Within optB88-vdW, PdTe2 in P-3m1 (remark: without LO-TO splitting) is found to have a top zone-centre optical mode of 155 cm⁻¹.

rock-salt magnesium monosulfide (pressurized to 10 GPa) was studied in r2SCAN+D3(BJ)-ATM (remark: without LO-TO splitting), where its top zone-centre optical mode equals 316 cm⁻¹. Experiment gives MgS (Fm-3m) at ambient pressure a highest zone-centre phonon of 240 cm⁻¹ (infrared spectroscopy).

Within PET-MAD-S 1.6 (machine-learned potential), TlGaPAs in Pmm2 (+1% [001] uniaxial strain) (remark: without LO-TO splitting) is found to have a top zone-centre optical mode of 306 cm⁻¹.

lead zirconate titanate 50/50 in Amm2 was studied in PBEsol (remark: without LO-TO splitting), where its top zone-centre optical mode equals 786 cm⁻¹.

TiRh2Al in P4/mmm was studied in PBE (remark: without LO-TO splitting), where its top zone-centre optical mode equals 301 cm⁻¹.

Ba2RuSnO6 in Fm-3m was studied in MACE-MPA-0 (machine-learned potential) (remark: without LO-TO splitting), where its top zone-centre optical mode equals 640 cm⁻¹.

YGa2Al3N6 in P3m1 was studied in MACE-MPA-0 (machine-learned potential) (remark: without LO-TO splitting), where its top zone-centre optical mode equals 765 cm⁻¹.

Within SevenNet-l3i5 (machine-learned potential), Hf2Zr3CN4 in R-3m (remark: without LO-TO splitting) is found to have a top zone-centre optical mode of 581 cm⁻¹.

Within SevenNet-0 (machine-learned potential), CuZnO2 in P3m1 (remark: without LO-TO splitting) is found to have a top zone-centre optical mode of 445 cm⁻¹.

Within PET-OMAD-S+D3(BJ) (machine-learned potential), Cd2AsI in P3m1 (remark: without LO-TO splitting) is found to have a top zone-centre optical mode of 225 cm⁻¹.

Ba2TiSnO6 in P4/mmm was studied in MACE-MPA-0 (machine-learned potential) (remark: without LO-TO splitting), where its top zone-centre optical mode equals 644 cm⁻¹.

ε-FeSi in P213 was studied in SevenNet-0 (machine-learned potential) (remark: without LO-TO splitting), where its top zone-centre optical mode equals 397 cm⁻¹. Experiment gives it a highest zone-centre phonon of 436 cm⁻¹ (cubic B20, Raman scattering).

PbF2 in P42/mnm (at 2.5 GPa) was studied in PBEsol (remark: without LO-TO splitting), where its top zone-centre optical mode equals 395 cm⁻¹. In experiments on PbF2 (Fm-3m) at ambient pressure, the highest zone-centre phonon is 257 cm⁻¹ (300 K, Raman scattering).

Within SevenNet-l3i5 (machine-learned potential), lithium indium disulfide in P3m1 (remark: without LO-TO splitting) is found to have a top zone-centre optical mode of 398 cm⁻¹. In the lab, LiInS2 (Pna21) shows a highest zone-centre phonon of 400 cm⁻¹ (at room temperature, by infrared reflectivity, on a single crystal).

Within MACE-MPA-0 (machine-learned potential), NbSi3C4 in P3m1 (remark: without LO-TO splitting) is found to have a top zone-centre optical mode of 785 cm⁻¹.

Within PET-OMAD-S (machine-learned potential), Na3LiI4 in P-43m (remark: without LO-TO splitting) is found to have a top zone-centre optical mode of 261 cm⁻¹.